Computed values

Calculations on zinc-blende CdTe (F-43m, cubic) (+1% uniaxial strain parallel to [001]) with GW (G0W0@PBE) yield a calculated direct band gap of 1.244 eV. Experimentally, unstrained CdTe (F-43m) has a band gap of 1.45 eV (bulk).

Calculations on hawleyite (CdS) (biaxial ε∥ = -1.5%, (001) plane) with GW (G0W0@LDA) yield a calculated direct band gap of 1.969 eV. When unstrained CdS (cubic, F-43m) is measured, the band gap is 2.41 eV.

Calculations on tetragonal KBiTi2O6 (P4/mmm, tetragonal) with GW (G0W0@PBE) yield a calculated direct band gap of 3.288 eV. In experiments on K0.5Bi0.5TiO3 (alloy, P4mm), the optical gap is 3.01 eV (ceramic, direct, (αhν)^2 plot, UV-visible Tauc plot).

With HSE06, we obtain for trigonal MgCd2Se3 (P3m1, trigonal) (P3m1 configuration, 17% heteroatomic pairs) a calculated direct band gap of 1.833 eV.

With HSE06@PBE, we obtain for zincite (ZnO) (P = 4 GPa) a calculated direct band gap of 2.632 eV. When ZnO (P63mc) at ambient pressure is measured, the band gap is 3.2 eV (300 K).

With HSE03, we obtain for K2NiF4-type Ca2GeO4 (P = 15 GPa) a calculated direct band gap of 6.299 eV.

With HSE06, we obtain for Ca2ZrTiO6 (P4/mmm) a calculated direct band gap of 3.563 eV.

With rev-vdW-DF2, we obtain for tetragonal MgSnGe2O4 (I4mm, tetragonal) (P = 0.5 GPa) a calculated direct band gap of 1.546 eV.

With PBE0@PBE, we obtain for Ta2O5 (Cmmm) (-1.5% uniaxial strain along [010]) a calculated direct band gap of 5.127 eV. Measurements on unstrained Ta2O5 (Amm2) find a band gap of 4.0 eV (powder, diffuse reflectance).

Calculations on tetragonal GeC3 (P-4m2, tetragonal) with GW (G0W0@PBE) yield a calculated direct band gap of 2.328 eV.

With HSE06@PBE, we obtain for Al2TeSe (R3m) a calculated direct band gap of 1.996 eV.

With PBEsol, we obtain for cubic Zr3SiO8 (P-43m, cubic) (+3.6% uniaxial strain parallel to [110]) a calculated direct band gap of 3.715 eV.